{"formula": "MgTi2CdC", "sg": "P3m1", "xc": "PBEsol", "volume [Å³ per atom]": 16}
{"formula": "cubic ZnIn₂S₄", "sg": "No. 227", "xc": "r²SCAN", "volume [Å³ per atom]": 22, "observed": "volume = 21.21 Å³/atom (diffraction)"}
{"formula": "potassium copper gallium phosphide (K₂CuGaP₂)", "sg": "No. 59", "xc": "r2SCAN+rVV10", "volume [Å³ per atom]": 23}
{"formula": "HgCd₃P₂I₂", "sg": "No. 4", "xc": "r²SCAN", "volume [Å³ per atom]": 33}
{"formula": "cubic K₂LiAlF₆", "sg": "No. 225", "xc": "r²SCAN", "volume [Å³ per atom]": 12, "observed": "volume = 12.06 Å³/atom (diffraction)"}
{"formula": "ZnIn2Te4", "sg": "I-4", "xc": "r2SCAN+rVV10", "volume [Å³ per atom]": 33}
{"formula": "cerium aluminum nitride (Ce₃AlN)", "sg": "No. 221", "xc": "PBEsol", "volume [Å³ per atom]": 22}
{"formula": "rubidium hafnium iodide (Rb₂HfI₆)", "sg": "No. 128", "xc": "r2SCAN+rVV10", "volume [Å³ per atom]": 42}